{"compound": "orthorhombic Pt3NiTe4", "space_group": "Fmmm", "system": "+1% biaxial strain parallel to (001)", "method": "DFT-HSE06", "theoretical E_gap [eV]": 0.00}
{"compound": "SnGe5Se6", "space_group": "P2/m", "method": "WC", "theoretical E_gap [eV]": 0.00}
{"compound": "orthorhombic GeSe", "space_group": "Pmma", "system": "in the unit cell of GeS", "observed": "unstrained GeSe (Pnma): band gap 1.2 eV (optical)", "method": "HSE06+D3(BJ)", "theoretical E_gap [eV]": 0.00}
{"compound": "tetragonal Sn4CdSe5", "space_group": "I4/mmm", "method": "HSE12s", "remark": "doubtful", "theoretical E_gap [eV]": 0.25}